Simulation summary

Sr2Pt4Sn3Sb in P-4m2 by r²SCAN -> interband part of Im ε(ω) at a photon energy of 0.5 eV 51, interband part of Im ε(ω) at a photon energy of 0.75 eV 42, interband part of Im ε(ω) at a photon energy of 1 eV 35, interband part of Im ε(ω) at a photon energy of 1.25 eV 33, interband part of Im ε(ω) at a photon energy of 1.5 eV 22, interband part of Im ε(ω) at a photon energy of 2 eV 13
SnIn2Mg6 in P4_2/mnm by r²SCAN -> In 5s projected DOS at the Fermi level (states/eV per In atom) 0.092, In 5p projected DOS at the Fermi level (states/eV per In atom) 0.59, Sn 5s projected DOS at the Fermi level (states/eV per Sn atom) 0.12, Sn 5p projected DOS at the Fermi level (states/eV per Sn atom) 0.43
ZrAgIn in P-6m2 by r²SCAN -> density of states at the Fermi energy 0.29 per eV per atom
MoO3 in P6_3 by HSE -> calculated min. direct gap 3.88 eV, calculated band-gap energy (incl. SOC) 3.56 eV; vs measured: MoO3 (Pnma): optical gap = 3.05 eV; MoO3 (orthorhombic alpha-MoO3, Pnma): smallest direct gap = 3.2 eV (nanostructure, diffuse reflectance spectroscopy)
C2H8NO2P in P2_1/c by r2SCAN+rVV10 shifted to the HSE06 gap -> long-wavelength refractive index 1.60, high-frequency dielectric constant 2.55, 589 nm refractive index 1.61, Δn (long-wavelength limit) 0.020, birefringence Δn at 589 nm 0.020, V-number 69
CuSe6Br2 in P-1 by r2SCAN+rVV10 -> calculated Eg 0.5 eV
CrRu4Ga3 in I4/mmm by r²SCAN -> plasma frequency ωp 4.76 eV, rms Fermi velocity ⟨v_F²⟩^(1/2) 3.99 ×10⁵ m/s, ρλ 10.2 ×10⁻¹⁶ Ω m², smallest principal plasma frequency 4.07 eV, ħω_p (max) 5.07 eV, ρλ along the most favorable axis 9.20 ×10⁻¹⁶ Ω m²
IrPtSr2O6 in C2/m by r²SCAN -> formation energy -1.8 eV per atom
GaTi10Sb6 in P-31m by r²SCAN -> Ti 3d projected DOS at the Fermi level (states/eV per Ti atom) 0.98, Ga 4s projected DOS at the Fermi level (states/eV per Ga atom) 0.007, Ga 4p projected DOS at the Fermi level (states/eV per Ga atom) 0.086, Sb 5s projected DOS at the Fermi level (states/eV per Sb atom) 0.007, Sb 5p projected DOS at the Fermi level (states/eV per Sb atom) 0.072
ZnIr4 in I4/m by r²SCAN -> principal component of the electric field gradient at the zinc site 0.91 ×10²¹ V/m², Zn quadrupolar asymmetry parameter ηQ 0.00, absolute value of the nuclear quadrupole coupling constant of zinc 2.68 MHz, highest pure quadrupole resonance frequency of zinc 0.804 MHz
AsTeSe3 in P21/m by r2SCAN+rVV10 -> single-crystal elastic constant C11 58.9 GPa, single-crystal elastic constant C12 22.0 GPa, single-crystal elastic constant C13 12.0 GPa, single-crystal elastic constant C22 101 GPa, single-crystal elastic constant C23 20.9 GPa, single-crystal elastic constant C33 39.6 GPa
PbNa2F6 in P4_2/mnm by r²SCAN -> electron density-of-states effective mass 0.98 m₀, conduction-band effective DOS at 300 K 2.4e+19 per cm³, gap to the next-higher conduction band 0.41 eV, hole effective mass 8.3 m₀, valence band DOS mass 6.3 m₀, effective DOS Nv (T = 300 K) 4e+20 per cm³